| formula | space group | system | experiment | method | result |
|---|---|---|---|---|---|
| CaIrO3 | Cmcm | - | a = 3.147, b = 9.859 Å (post-perovskite, Cmcm setting, diffraction, on the paper's own axes) | DFT (PBE) | cell parameter a 3.216 Å; b 9.864 Å; lattice constant c 7.361 Å; D_calc 7.973 g/cc; avg. NN distance r_NN 2.090 Å; average distance from O to its 2 nearest neighbors 2.039 Å |
| alpha-Al2S3 | - | P substitutional on S (P_S) (site 2 of 3), 1 of 18 replaced | - | DFT (PBE) | cell parameter a 6.626 Å; lattice constant c 17.43 Å; average distance from the dopant site to its 3 nearest neighbors 2.408 Å; atomic volume change ΔΩ/Ω_0 0.798 % |